First-principles data

Compound; Symmetry; Theory; Result; measured
AlB3O6; Imm2; HSE06; computed least direct gap 6.73 eV; -
IO2; P21/c; HSE06; computed least direct gap 2.94 eV; -
SrCa2ThS4; P63/mmc; HSE06; computed least direct gap 0.43 eV; -
Ba3Nb2O8; C2/c; HSE06; "computed least direct gap 6.21 eV; density 5.30 g/cm³; energy above competing phases 5 meV/atom"; -
KSbTe2; C2/c; r2SCANh; "computed least direct gap 1.66 eV; density 4.23 g/cm³"; -
SrCd2I6; P-3m1; HSE06+D3; "computed least direct gap 3.54 eV; density 5.42 g/cm³; energy above competing phases 32 meV/atom"; -
LuZnF5; I-4m2; HSE06; "computed least direct gap 7.80 eV; density 4.56 g/cm³; energy above competing phases 47 meV/atom"; -
GaAsO3; P-1; HSE06; computed least direct gap 5.22 eV; -
NaSnN; P63mc; HSE06; computed least direct gap 2.14 eV; -
Fe3TiO6; P-1; r2SCAN+U; computed least direct gap 0.90 eV; -
CuNbO3; C2/m; r2SCANh; "computed least direct gap 2.04 eV; density 4.96 g/cm³"; smallest direct gap = 2.09 eV (powder, diffuse reflectance)
PbGeF6; R-3; HSE06; "computed least direct gap 6.96 eV; density 4.71 g/cm³; energy above competing phases -61 meV/atom"; -
CaBiO2I; Cmcm; HSE06; computed least direct gap 4.18 eV; -
SbOF; P212121; r²SCAN; computed least direct gap 4.19 eV; -
Lu2NiMnO6; P21/c; r2SCAN+U; computed least direct gap 2.33 eV; band gap = 1.56 eV (UV-visible absorption)
BaSrCaP2; P21/m; r2SCANh; "computed least direct gap 2.31 eV; density 3.33 g/cm³; energy above competing phases 5 meV/atom"; -